Computed values

With PET-OMat-S (machine-learned potential), we obtain for SnGe in R-3m (+1% biaxial strain in the (0001) plane) an average volume per atom of 30.9 A^3/atom.
Calculations on AlAs<sub>3</sub>Ga<sub>3</sub>P in Amm2 with GFN1-xTB (tight binding) yield an average volume per atom of 23.0 A^3/atom.
With DFT-PBEsol, we obtain for AlNbV<sub>2</sub> in I4/mmm an average volume per atom of 14.8 A^3/atom.
With DFT-PBEsol, we obtain for MgCd4Se3S2 in C2 an average volume per atom of 26.2 A^3/atom.
Calculations on CaF2-type CoSi<sub>2</sub> with MACE-MPA-0 (machine-learned potential) yield an average volume per atom of 13.0 A^3/atom. Experimentally, CoSi2 (Fm-3m) has a volume of 12.87 Å³/atom (diffraction).
With hybrid DFT (HSE06), we obtain for KLi2SeCl in I4mm an average volume per atom of 23.6 A^3/atom.
Calculations on CdAlSbSe in R3m with r²SCAN+D3(BJ) yield an average volume per atom of 28.5 A^3/atom.
With PET-OMAD-S (machine-learned potential), we obtain for C<sub>4</sub>TiV<sub>4</sub> in I4/m an average volume per atom of 9.9 A^3/atom.
With DFT-PBEsol, we obtain for InS<sub>6</sub>Sc<sub>3</sub> in R3 an average volume per atom of 20.9 A^3/atom.
Calculations on AlB2PAs2 in Imm2 with DFT-PBEsol yield an average volume per atom of 15.7 A^3/atom.
With rev-vdW-DF2, we obtain for Cl<sub>4</sub>K<sub>2</sub>NaRb in P2/m an average volume per atom of 30.5 A^3/atom.
With DFT-PBEsol, we obtain for AlIn<sub>6</sub>Sb<sub>7</sub> in R3m an average volume per atom of 33.8 A^3/atom.
With hybrid DFT (HSE06), we obtain for Au<sub>2</sub>HgTe<sub>2</sub> in Pmmn an average volume per atom of 25.7 A^3/atom.
Calculations on AuNa<sub>2</sub>O<sub>4</sub>P in I-42m with DFT (r2SCAN) yield an average volume per atom of 13.7 A^3/atom.
Calculations on ordered YSb<sub>0.2</sub>As<sub>0.8</sub> in Immm with DFT (r2SCAN) yield an average volume per atom of 25.7 A^3/atom.
With hybrid DFT (HSE06), we obtain for C<sub>2</sub>N<sub>4</sub>Ti<sub>3</sub>V<sub>3</sub> in P3m1 an average volume per atom of 9.0 A^3/atom.